Simulation summary

## ZrV2O4 in P4122
r²SCAN+U results
magnetization M: 0.00 μB/atom

## CrFe5Li6Ni3O15 in P-1
r²SCAN+U results
magnetization M: 0.73 μB/atom

## F6SeZn in R-3
r²SCAN+rVV10 results
magnetization M: 0.00 μB/atom

## Al4Fe2PdRh in R-3m
r²SCAN+rVV10 results
magnetization M: 0.00 μB/atom

## AuPtYZn in F-43m
r²SCAN+rVV10 results
magnetization M: 0.00 μB/atom

## Ag2AuBi2Cs3 in C2/m
DFT-r2SCAN results
magnetization M: 0.00 μB/atom

## FeGaMnV in F-43m
DFT-r2SCAN results
magnetization M: 1.09 μB/atom
experimental value: FeGaMnV (alloy, disordered L2_1-type Heusler, Fe/Mn mixed 50:50, Fm-3m): saturation moment per atom 0.23 μB (5 K, isothermal magnetization)

## C2TaV2 in I4/mmm
DFT-r2SCAN results
magnetization M: 0.00 μB/atom

## Mg3SnP2Se2 in Pmn21
r²SCAN+rVV10 results
magnetization M: 0.00 μB/atom

## Ba2GaO3 in P21
DFT-r2SCAN results
magnetization M: 0.00 μB/atom

## Ni2S4Ti in Cm
DFT-r2SCAN results
magnetization M: 0.00 μB/atom

## NbO2 in Pbca
DFT-r2SCAN results
remark: the magnetic order is undecided
magnetization M: 0.00 μB/atom